1. tetragonal Rh-Pt-Ni-Al compound RhPtNiAl3 [P4mm]: PET-OMat-S (machine-learned potential) elastic stiffness coefficient c44 97.28 GPa, Poisson's ratio from the Hill-averaged bulk and shear moduli 0.355, longitudinal sound velocity vl (polycrystalline) 5.271 km/s, transverse elastic wave velocity in the polycrystal 2.501 km/s, Debye temperature from elastic constants 352.3 K
2. rhombohedral thallium bismuth sulfide [R-3m], at 2 GPa: PET-OMAD-S (machine-learned potential) elastic stiffness coefficient c44 37.36 GPa, Poisson's ratio from the Hill-averaged bulk and shear moduli 0.299, longitudinal sound velocity vl (polycrystalline) 3.233 km/s, transverse elastic wave velocity in the polycrystal 1.730 km/s, Debye temperature from elastic constants 196.8 K
3. ZrSiS [P4/nmm]: PET-OMAD-S (machine-learned potential) elastic stiffness coefficient c44 78.53 GPa, Poisson's ratio from the Hill-averaged bulk and shear moduli 0.234, longitudinal sound velocity vl (polycrystalline) 6.932 km/s, transverse elastic wave velocity in the polycrystal 4.084 km/s, Debye temperature from elastic constants 528.6 K
4. ZB gallium arsenide: DFT-PBEsol elastic stiffness coefficient c44 54.72 GPa, Poisson's ratio from the Hill-averaged bulk and shear moduli 0.245, empirically estimated Vickers hardness 6.485 GPa, longitudinal sound velocity vl (polycrystalline) 4.904 km/s, transverse elastic wave velocity in the polycrystal 2.850 km/s, Debye temperature from elastic constants 332.4 K; vs measured: C44 = 59.4 GPa (at room temperature, on a single crystal), Poisson's ratio = 0.24, microindentation hardness = 721 kgf/mm², longitudinal speed of sound = 5.24 km/s, transverse speed of sound = 3.35 km/s (single crystal, 300 K, piezoelectrically active shear mode), Debye temperature = 344 K (cubic)